compound & space group & method & result & measured \\
\hline
orthorhombic lutetium chromite & No. 62 & GGA-PBE & largest atomic moment 2.27 μB; magnetisation 0.00 T; lead of parallel spins over the best other order -32 meV per magnetic atom & ordered moment = 2.5 μB (orthorhombic perovskite, for Cr, neutron diffraction) \\
NaLi(N3)2 & P-1 & r²SCAN & volume 12.3 Å³/atom & - \\
triclinic tetraphosphorus pentasulfide & No. 1 & r2SCAN+D4 & volume 26.6 Å³/atom & P4S5 (P21/m): volume = 23.20 Å³/atom (diffraction) \\
trigonal Li2BaW2O8 (lithium barium tungsten oxide) & No. 147 & r²SCAN & volume 17.4 Å³/atom & - \\